First-principles data

| Compound | Symmetry | Case | Functional | Remark | Result | experiment |
|---|---|---|---|---|---|---|
| CuGe₂O₆Zn₃ | P4mm, #99 | fixed CuGe₂Sn₃O₆ cell | rev-vdW-DF2 | doubtful | density of states within about 0.4 eV of the Fermi energy 0.150 states/eV per atom; spin polarization ratio near the Fermi energy -2.51 % | - |
| CN₇Nb₈ | P3̄m1, #164 | sheared by +1.5% between the [11̄00] and [0001] axes | DFT (PBE) | - | density of states within about 0.4 eV of the Fermi energy 0.274 states/eV per atom; elastic strain energy 1.378 meV per atom; shear component of the stress tensor 2.686 GPa | - |
| VMo3Te2S6 | Pm | +1.6% uniaxial strain along [100] | rev-vdW-DF2 | - | density of states within about 0.4 eV of the Fermi energy 0.409 states/eV per atom | - |
| Fe₂Y | P6₃/mmc, #194 | biaxial ε_∥ = +1.5%, (0001) plane | DFT (PBEsol) | - | density of states within about 0.4 eV of the Fermi energy 1.059 states/eV per atom; spin polarization ratio near the Fermi energy -15.98 %; maximum atom-resolved spin moment 1.774 μ_B; elastic strain energy 3.865 meV per atom; average in-plane stress (tensile positive) 2.523 GPa | unstrained Fe2Y (cubic, Fd-3m): ordered moment 1.77 μB (for Fe, from net magnetization and neutron Y moment) |
| Fe₂MnNi₉ | Cmmm, #65 | biaxial ε_∥ = +3%, (100) plane | DFT (PBE) | - | density of states within about 0.4 eV of the Fermi energy 0.812 states/eV per atom; spin polarization ratio near the Fermi energy -38.56 %; maximum atom-resolved spin moment 3.268 μ_B | - |
| Ag₃Al₅Cu₄ | Cmm2, #35 | - | DFT (PBE) | - | density of states within about 0.4 eV of the Fermi energy 0.286 states/eV per atom | - |
| ullmannite nickel antimonide sulfide | - | - | r2SCAN meta-GGA | - | density of states within about 0.4 eV of the Fermi energy 0.409 states/eV per atom | - |
| AlMg₂Mn₃Te₈ | R3̄m, #166 | - | DFT (PBEsol) | - | density of states within about 0.4 eV of the Fermi energy 0.453 states/eV per atom; spin polarization ratio near the Fermi energy 26.66 %; maximum atom-resolved spin moment 3.649 μ_B | - |
| CGe₈Si₇ | Cm, #8 | at p = 2 GPa | DFT (PBEsol) | - | density of states within about 0.4 eV of the Fermi energy 0.081 states/eV per atom | - |
| CrSb₅Zr₁₀ | I422, #97 | ε = +2% along [110], all other strain components zero | DFT (PBEsol) | - | density of states within about 0.4 eV of the Fermi energy 0.852 states/eV per atom; elastic strain energy 5.917 meV per atom; uniaxial tensile stress (negative in compression) 4.476 GPa | - |
| CoNi₃Si₄Ti₄ | Pm, #6 | biaxial ε_∥ = -2%, (001) plane | SCAN | - | density of states within about 0.4 eV of the Fermi energy 0.546 states/eV per atom | - |
| nickel monoxide (NiO) | P4/nmm, #129 | - | DFT-LDA | - | density of states within about 0.4 eV of the Fermi energy 0.791 states/eV per atom | - |
| Se₃Te₅W₄ | Pm, #6 | - | r2SCAN+D3(BJ) | - | density of states within about 0.4 eV of the Fermi energy 0.215 states/eV per atom | - |
| Fe₃Y | R3̄m, #166 | biaxial ε_∥ = +2%, (0001) plane | r2SCAN meta-GGA | - | density of states within about 0.4 eV of the Fermi energy 0.680 states/eV per atom; spin polarization ratio near the Fermi energy -51.57 %; maximum atom-resolved spin moment 2.601 μ_B | unstrained Fe3Y (R-3m): ordered moment 1.77 μB (polycrystal, for Fe, 2 K, mean over Fe sites) |
| Ti2Pt3Se10 | P-3m1 | -1% biaxial strain in the (11-20) plane | PBE+D3(BJ) | doubtful | density of states within about 0.4 eV of the Fermi energy 0.307 states/eV per atom | - |
| AlC₂NbTi₂ | P3m1, #156 | at p = 12 GPa | DFT (PBE) | - | density of states within about 0.4 eV of the Fermi energy 0.313 states/eV per atom | - |
| Ga₄SnTe₇ | P3̄m1, #164 | - | DFT-LDA | - | density of states within about 0.4 eV of the Fermi energy 0.442 states/eV per atom | - |
| AlCo₂W | Fm3̄m, #225 | non-spin-polarized | SCAN | doubtful | density of states within about 0.4 eV of the Fermi energy 1.247 states/eV per atom | - |
| MoNbS₈W₂ | Pmm2, #25 | fixed NbW₂MoSe₈ cell | DFT (PBEsol) | - | density of states within about 0.4 eV of the Fermi energy 0.220 states/eV per atom | - |
| As₈NbTaW₂ | Cm, #8 | biaxial ε_∥ = -3%, (100) plane | DFT-LDA | - | density of states within about 0.4 eV of the Fermi energy 0.315 states/eV per atom | - |
| Mn₅Si₃ | P6₃/mcm, #193 | biaxial ε_∥ = +3%, (0001) plane | r2SCAN meta-GGA | - | density of states within about 0.4 eV of the Fermi energy 0.964 states/eV per atom; elastic strain energy 30.89 meV per atom; average in-plane stress (tensile positive) 14.80 GPa | - |
| HfS₉Sn₂Sr₃ | Cmmm, #65 | - | DFT (PBE) | doubtful | density of states within about 0.4 eV of the Fermi energy 0.231 states/eV per atom | - |
| O₈Ti₃V | P4̄m2, #115 | - | DFT (PBEsol) | doubtful | density of states within about 0.4 eV of the Fermi energy 0.245 states/eV per atom; spin polarization ratio near the Fermi energy 84.22 % | - |
| IrNi5Cu2Al8 | Cmmm | - | DFT (PBEsol) | - | density of states within about 0.4 eV of the Fermi energy 0.358 states/eV per atom | - |